Computed values

S4 Sn1 Zr1 (space group P-3m1, #164), neutral S vacancy (V_S) (next to 3 Zr), 24 atoms per supercell by DFT (LDA) -> calculated widest gap near the Fermi level 0.658 eV, calculated gap between filled and empty levels 0.000 eV
Co1 Fe1 Ni1(010) (space group Imm2, #44), 5.3 Å thick by DFT-PBEsol -> magnetic moment 1.8 μB/atom
C3 Ge5 (space group P-43m, #215) by GFN1-xTB (tight binding) -> shear modulus (Hill average) 68.97 GPa, Young's modulus (Hill average) 173.8 GPa, highest zone-centre vibration of the computed cell 513.4 cm⁻¹, energy of mixing from C and Ge in the Fd-3m structure 1015 meV/atom, Poisson's ratio (Hill average) 0.260, Vickers hardness (empirical estimate) 10.41 GPa
Nb1 Se8 Ta1 Tl6 (space group P-43m, #215) by r2SCAN+rVV10 (remark: doubtful: it includes the strain energy of another functional's geometry) -> formation energy -0.7 eV/atom
N7 Sc4 Y3 (space group C2/m, #12) by DFT-PBE -> lattice constant a 11.01 Å, lattice constant b 3.314 Å, lattice constant c 9.965 Å, density 5.000 g/cm³, mean distance to the nearest neighbour 2.298 Å, β of the conventional cell 95.88 °
chalcopyrite AgGaS2 (space group I-42d), (110) surface, 4.1 Å film by DFT-r2SCAN -> mean distance to the nearest neighbour 2.267 Å, distance between the film's outermost nuclei 3.152 Å, shortest distance between two atoms 2.196 Å
Au1 Cu1 Sn2 (space group P-6m2, #187), neutral Au vacancy (V_Au), 32 atoms per supercell by DFT-PBE -> mean outward shift of the defect site's first shell of neighbours -0.117 Å, largest shift of a host atom 0.139 Å
BN (space group P-6m2), sheet, 3 layers by rev-vdW-DF2 -> electron affinity 1.5 eV [measured: BN (cubic, F-43m): electron affinity -0.3 eV]
Ni2 Sc2 Sn1 (space group P4/mbm, #127), neutral antisite Sn on the Ni sublattice (Sn_Ni), pure-element reservoirs, 30-atom supercell by DFT-PBEsol -> formation energy 0.5 eV
Al1 As3 Ga2 (space group Cm, #8), Ge-on-As substitution (Ge_As) (next to 1 Al and 3 Ga), -1% (001) epitaxial strain, dopant fraction 1/15 by DFT-PBE (remark: doubtful: it includes the strain energy of another functional's geometry) -> substitution energy 1.3 eV
ordered Mg0.5Zn0.5O (space group Cmmm, #65) by DFT (LDA) -> formation energy -2.3 eV/atom
TiSi2 (space group Immm), (010) surface, 11.9 Å film by MACE-MPA-0 (machine-learned potential) -> surface energy 1.9 J/m2
Bi1 O3 Ru1 (space group R3c, #161) by DFT-r2SCAN (remark: doubtful) -> density of states within about 0.4 eV of the Fermi level 0.607 states/eV per atom
MgCdW2O8 (space group P2) by HSE06@PBE -> calculated band gap 4.9 eV
C1 Hf1 N2 Ti2 (space group Imm2, #44) by PET-OMat-S (machine-learned potential) -> lowest optical phonon at the zone centre (negative if imaginary) 178.1 cm⁻¹
Cl3 Y1 (space group C2/m, #12), isolated sheet, 1 ML by PBE+D3(BJ) -> cleavage energy 0.2 J/m2
ordered W0.375Mo0.625 (space group C2/m, #12) by DFT-PBE -> density of states within about 0.4 eV of the Fermi level 0.573 states/eV per atom
Au2 Cu1 Pt3 (space group C2/m, #12) by DFT-PBE -> density of states within about 0.2 eV of the Fermi level 0.548 states/eV per atom
Cu1 Ti2(001) (space group I4/mmm, #139), 5.3 Å thick by DFT-PBEsol -> density of states within about 0.2 eV of the Fermi level 2.597 states/eV per atom
Hg1 Te1 (space group F-43m, #216) by PET-MAD-S 1.6 (machine-learned potential) -> shear modulus (Hill average) 8.89 GPa, Young's modulus (Hill average) 24.74 GPa, elastic constant C11 43.14 GPa, elastic constant C12 35.24 GPa, elastic constant C44 15.18 GPa, Poisson's ratio (Hill average) 0.391 [measured: shear modulus 14.7 GPa, Young's modulus 39.4 GPa (290 K, Hill average from single-crystal stiffnesses), C11 54.1 GPa (300 K), C12 36.6 GPa (cubic), C44 21.1 GPa (zinc blende, 300 K), Poisson's ratio 0.35 (290 K, Hill average from single-crystal stiffnesses)]
ordered WSe0.25Te1.75 (space group P3m1, #156) by optB88-vdW -> calculated widest gap near the Fermi level 0.351 eV, calculated gap between filled and empty levels 0.351 eV
Al4 Li9 (space group P-1, #2), Ge-on-Al substitution (Ge_Al) (site 1 of 2), 1/8 substitution by DFT-PBE (remark: doubtful: it includes the strain energy of another functional's geometry) -> substitution energy -0.6 eV
W2MoS6 (space group Cm), sheet, 2 layers by PBE+D3(BJ) (remark: doubtful) -> electron affinity 4.0 eV
Ag1 As1 Fe1 (space group P4/nmm, #129) by DFT-PBE (remark: doubtful) -> density of states within about 0.4 eV of the Fermi level 0.513 states/eV per atom
Ga1 In1 S1 Se1, Zn-on-Ga substitution (Zn_Ga) in a sheet, 1/9 substitution by DFT-PBE (remark: doubtful) -> electron affinity 5.7 eV
Al2 In2 K1 Na3 (space group P-4m2, #115), Sn-on-In substitution (Sn_In) (site 2 of 2), 1/8 substitution by DFT-PBEsol -> substitution energy -0.1 eV
Bi4 Ga1 In1 Sb2 Te12 (space group Pm, #6) by PET-OMat-S (machine-learned potential) (remark: doubtful: it includes the strain energy of another functional's geometry) -> energy of mixing from Bi2InSbTe6 and Bi2GaSbTe6 in the Cm structure 13.59 meV/atom
Ga1 S1 (space group R-3m, #166), neutral Ga vacancy (V_Ga), +2.4% biaxial (0001) strain, 52-atom supercell, S-rich conditions by PET-OMat-S+D3(BJ) (machine-learned potential) -> formation energy 0.8 eV
rock salt LiCl (space group Fm-3m, #225), neutral Li vacancy (V_Li), 32 atoms per supercell by DFT-PBEsol -> mean outward shift of the defect site's first shell of neighbours 0.063 Å, largest shift of a host atom 0.065 Å
ordered SnSe0.5S0.5 (space group P4/mmm, #123) by SevenNet-0 (machine-learned potential) (remark: doubtful: the cell and its end members may not have kept one structure) -> energy of mixing from SnSe and SnS in the Fm-3m structure 11.95 meV/atom
Nb1 Se2 (space group P63/mmc, #194), isolated sheet, 4-layer stack by PBE+D3(BJ) -> work function 5.6 eV [measured: Nb1 Se2 (P63/mmc): work function 5.9 eV]
Hg1 P4(010) (space group P21/c, #14), 10.4 Å thick by DFT-r2SCAN -> electron affinity 4.4 eV